formula, symmetry, system, method, remark, result, experiment
magnesium hafnate, R-3, -, r2SCAN meta-GGA, without LO-TO splitting, highest-frequency Γ mode without LO–TO splitting 675 cm⁻¹, -
NiAs2O6, P-31m, -, r2SCAN meta-GGA, -, "maximum local moment m_max 1.71 μB; volume magnetization μ0M 0.00 T; lowest energy among non-FM spin configurations, referenced to FM -11 meV per magnetic atom", "ordered moment = 2.11 μB (for Ni, neutron powder diffraction)"
MgCoF₆, R-3, temperature: 300, "Boltzmann equation in PET-OMat, on a structure that the potential relaxed and DFT didn't", -, "average phonon broadening relative to mode frequency at 300 K from the BTE with a machine-learning force field 3.31 %; fractional contribution of the wave-like channel to κph at T = 300 K from the BTE using a machine-learning potential (MLP) 6.74 %; τ_4ph⁻¹/τ_tot⁻¹ for heat-carrying phonons at T = 300 K (machine-learned potential, Boltzmann equation) 13.6 %; phonon mean-free-path at a normalised accumulated thermal conductivity of 0.5 at 300 K (Peierls–Boltzmann equation, ML interatomic potential) 23.1 nm", -
half-Heusler TaFeSb, F-43m, -, strained cells' stresses (r²SCAN), -, longitudinal elastic modulus (AMSET input) 322 GPa, -
ZrSnO₄, Cmmm, -, HSEsol, -, theoretical bandgap energy 4.00 eV, -
HfVO₄, C2/m, -, "r²SCAN+U, quasi-harmonic to first order", -, r2SCAN+U mean linear CTE at 300 K 1.8 ppm/°C; mean linear thermal expansion coefficient from 300 to 1000 K calculated with r2SCAN+U 3.0 ppm/°C; mean Grüneisen coefficient at 300 K using Hubbard-corrected r2SCAN 0.34; r2SCAN+U thermal pressure coefficient at 300 K 0.81 MPa/K, -
Sr₂Ca(BO₃)₂, C2/m, -, r2SCAN meta-GGA, -, average volume per atom 12.5 Å3/atom, -
Mn₃Fe₁₃, Amm2, -, r2SCAN meta-GGA, -, shear modulus of elasticity 64 GPa; Young modulus 165 GPa, -
InGeSe, R-3m, -, "a photodiode's simulation (drift-diffusion, with HSE06's gap and AMSET on r²SCAN's bands)", -, photodiode f_3dB 33.60 GHz; bandwidth-efficiency product 33.60 GHz; saturation photocurrent density 2039.2 A/cm²; photodiode quantum efficiency (QE) at 670 nm 100 %, -
Sc₄RuAl₃, Im-3m, -, linear response in PBEsol, -, total EPC strength 0.99, -
CuCo₂SiO₅, C2/m, -, "HSE06, on the structure from r²SCAN+U", -, optical dielectric constant 3.52, -
ScPdSn, P-62c, (10-11) surface, r2SCAN meta-GGA, -, surface energy per unit area 1.23 J m-2, -
ScRu₄Sn₃, Im-3m, spin-orbit: if heavy, "Eliashberg theory (on r²SCAN's linear response, with PBEsol's spin-orbit correction)", -, "isotropic Eliashberg Tc 0.0 K; Tc (anisotropic Eliashberg, r2SCAN, any SOC correction included) 0.0 K; total EPC strength 0.08; r2SCAN logarithmically averaged phonon energy ħω_log, with the spin-orbit coupling correction if any 18.7 meV; r2SCAN electronic specific heat coefficient γ, including any spin-orbit correction 4.48 mJ/(mol K²); r2SCAN λ⟨ω²⟩ with spin-orbit correction where applied 37 meV²", -
Nb2SnC MAX phase, P63/mmc, -, r2SCAN meta-GGA, -, theoretical density 8.26 g cm⁻³; energy relative to competing phases -34 meV per atom; atomization energy per atom 6.40 eV/atom; Fermi-level density of states 0.41 per eV per atom, density = 8.4 g/cm³ (theoretical density from lattice parameters)
Ni₃Sn₇, Im-3m, -, linear response in r²SCAN, -, total EPC strength 0.855, -
wurtz-stannite copper zinc silicon sulfide, -, -, r²SCAN+rVV10, -, theoretical density 4.09 g cm⁻³; energy relative to competing phases -16 meV per atom; atomization energy per atom 4.06 eV/atom, "density = 3.97 g/cm³ (orthorhombic wurtz-stannite, calculated from X-ray cell)"
Ga₂AlN₃, Imm2, (100) face, r²SCAN+rVV10, -, surface energy per unit area 2.42 J m-2, -
Ca3Al2P4, C2/c, -, a thermal average over PBEsol's bands (fitted to HSE06's), -, electron conductivity mass m*c from the HSE06 band structure 0.833 m_0; conductivity effective mass of holes from the HSE06 band structure 0.420 m_0, -
Lu3Ga5O12, Ia-3d, -, HSE06 hybrid DFT, -, theoretical smallest direct gap 5.21 eV, "optical gap = 5.53 eV (295 K, absorption onset)"
chalcopyrite copper aluminum disulfide, -, (101) face, r²SCAN+rVV10, -, surface energy per unit area 0.78 J m-2, -
Ba2ZnTeO6, Fm-3m, -, r2SCAN meta-GGA, -, theoretical density 6.92 g cm⁻³; energy relative to competing phases -42 meV per atom; atomization energy per atom 4.69 eV/atom, -
Na₃AlAs₂, Ibam, -, "PBEsol, with HSE06's band energies", -, "acoustic-mode share of the resistance to electron transport, to the nearest 5 percent 0.00 %; electron momentum scattering time 31 fs; mobility of electrons along the most favourable axis, calculated with full matrix elements 330 cm²/(V s); absolute value of the Seebeck coefficient S at n = 10¹⁸ cm⁻³ (n-type, same model) 260 uV/K; conduction-band density-of-states mass from the HSE06 band structure 0.17 m_0; electron weighted mobility μw (mobility × DOS mass^(3/2)) 22 cm²/(V s)", -
Sc2GeTe, R-3m, -, "the bands' velocities (r²SCAN, with PBEsol's spin-orbit correction)", -, ħω_p (r²SCAN) 2.13 eV, -
La(CN₂)Cl, P2₁/m, -, perturbation theory (r²SCAN), -, ion-clamped dielectric constant passed to AMSET 4.4, -
Mo₂Ni₃P, P6₃/mmc, -, r2SCAN meta-GGA, -, theoretical density 9.35 g cm⁻³; energy relative to competing phases -11 meV per atom; atomization energy per atom 5.08 eV/atom; Fermi-level density of states 0.48 per eV per atom, "density = 9.15 g/cm³ (MgZn2 type, X-ray density, X-ray diffraction)"
ordered MgSn₀.₅Ge₀.₅P₂, I-4, "temperature: 300, mass of: Mg, mass: 300.0", "Boltzmann equation in r²SCAN, with Mg's mass set to 300", -, "relative coherence contribution to the lattice thermal conductivity at 300 K (BTE, r2SCAN, one element's mass changed) 0.28 %; four-phonon contribution to the total scattering rate of heat-carrying phonons at 300 K with one element's mass modified (BTE, r2SCAN) 8.2 %; phonon mean free path at 50% cumulative lattice thermal conductivity at 300 K (BTE, r2SCAN, one element's mass changed) 494.0 nm; BTE-calculated LTC along the a axis at 300 K using r2SCAN with one element assigned a different mass 11.65 W/mK; b-direction κph at 300 K from the Peierls–Boltzmann equation at the r²SCAN level, with one element assigned a different atomic mass 11.65 W/mK; c-axis lattice thermal conductivity at 300 K from the Boltzmann transport equation in r2SCAN with the atomic mass of one element altered 10.77 W/mK", -
Mg₃Ta₆O₁₁, P-3m1, -, r²SCAN+rVV10, -, heat of formation -2.72 eV/atom, -
Ti₄AgC₃, P6₃/mmc, -, r2SCAN meta-GGA, -, theoretical bandgap energy 0.00 eV, -
Ti₃O₄, I4/mmm, -, r²SCAN+DMFT at 600 K with no U on the anions, -, ratio of DMFT to DFT optical spectral weight up to 0.5 eV 82 %; visible light transmittance of a 10 nm metal film (DMFT) 71 %; share of incident solar energy absorbed by a flat surface in DMFT 22.7 %; absorption coefficient at a wavelength of 5000 nm from dynamical mean-field theory 52.3 per μm; DMFT-calculated reflectivity R at λ = 5000 nm 89 %; paramagnetic gap from the DMFT optics calculation 0.0 eV, -
Ag2In2Te3Se, C2, -, "AMSET without the carriers' screening of phonons (r²SCAN's bands fitted to HSE06's, with spin-orbit coupling)", -, thermoelectric power from AMSET for 10¹⁹ electrons/cm³ at 600 K -122 uV/K; inverse electron lifetime due to polar phonons in the impurity-free crystal at 600 K 34.7 per ps; electrical conductivity at an electron concentration of 10¹⁹ cm⁻³ and 600 K (AMSET) 418 S/cm, -
ZrNbC2, I41/amd, -, r2SCAN meta-GGA, -, heat of formation -0.82 eV/atom, -
B2S3, P21/c, -, r²SCAN+rVV10, -, average volume per atom 19.7 Å3/atom, volume = 20.04 Å³/atom (diffraction)